Computed values

## CaPtPdGe2 (I-4m2, tetragonal)
PBEsol+DMFT results
calculated bandgap: 0.00 eV

## Rh3Cu (R-3m), (11-20) surface, 6.7 Å film
HSE results
calculated bandgap: 0.00 eV

## HfZr2TiS8 (P2, monoclinic), ultrathin sheet, 2 layers thick
TPSS results
calculated bandgap: 0.82 eV

## ZrSnSe4 (P2/c), sheet, 1 layer
r²SCAN results
calculated bandgap: 0.79 eV

## Hf2NiAsP (P6_3/mmc, hexagonal), (10-10) face, 6.5 Å thin film
HSE results
calculated bandgap: 0.00 eV

## γ-TaNO
GGA-PBEsol results
calculated bandgap: 2.19 eV
measured: band gap = 2.03 eV (powder, optical)

## V4CuAgGa2 (Pm)
HSE results
calculated bandgap: 0.00 eV

## CaYO4 (Cm), (010) surface, 7.5 Å film
r²SCAN results
remark: doubtful: the gap is so narrow that the bands may be crossed or inverted
calculated bandgap: 0.04 eV

## β-platinum(IV) oxide
GGA-PBEsol results
calculated bandgap: 0.59 eV
measured: PtO2 (P-3m1): band gap = 1.3 eV (film, optical)

## SrPtGa3 (I4mm)
r²SCAN results
calculated bandgap: 0.00 eV

## CaBi2S4 (R-3m)
HISS results
calculated bandgap: 2.25 eV

## Mg2CdN2 (I4/mmm, tetragonal), (110) face, 6.6 Å thin film
HSE results
calculated bandgap: 1.43 eV